Compound; Space group; System; Theory; Remark; Volume [Å³/atom]; experiment
orthorhombic V5Co; Cmmm; -; r²SCAN; -; 12.6; -
orthorhombic Co5Pt6; Immm; -; HSEsol; doubtful: it relaxed to a cell whose proportions differ from the given one's by over 8%; 14.1; -
Sc6S2Se2Te5; C2/m; -; r²SCAN+D3(BJ); -; 27.1; -
triclinic ordered Al0.75Ga0.25PS3Se; P1; under biaxial strain of -1% in the (001) plane; r²SCAN; -; 23.5; -
V8CrMo3; C2/m; +1.5% biaxial strain in the (100) plane; HSE06; -; 13.6; -
rhombohedral Te2Se; R3m; under biaxial strain of +2.4% in the (0001) plane; HSE06+D3; -; 31.6; -
hexagonal CoAl6Ge2; P-62m; P-62m ordered phase, 50% dissimilar pairs; PBEsol; -; 15.7; -
HfSiO4; I41/amd; -1% biaxial strain in the (001) plane; MACE-MPA-0 (machine-learned potential); -; 10.8; unstrained HfSiO4 (I41/amd): volume 10.73 Å³/atom (diffraction)
bcc metallic lead; -; uniaxial [001] strain of +0.5%; PBEsol; -; 29.7; unstrained Pb (Fm-3m): volume 30.32 Å³/atom (diffraction)
cubic WNi7; Fm-3m; uniaxial [111] strain of +0.8%; MEAM (force field); -; 11.5; -
monoclinic C5H13Cl3N2Zn; P21; under 6 GPa pressure; r²SCAN+D3(BJ); -; 8.7; C5H13Cl3N2Zn (P21) at ambient pressure: volume 11.21 Å³/atom (293 K, diffraction)
orthorhombic dinitrogen monoxide; Pnma; under 8 GPa pressure; PET-OMAD-S+D3(BJ) (machine-learned potential); -; 10.3; -
tetragonal Co4AuSn5; P4/mmm; -; SevenNet-l3i5 (machine-learned potential); -; 17.0; -
AlSbO4; Cmcm; -; HSE06; -; 11.6; -
trigonal Zn4TaNbO9; P3c1; -; MACE-MPA-0 (machine-learned potential); -; 11.5; -
triclinic C8H10ClNO; P-1; -; r²SCAN+D3(BJ); -; 9.1; -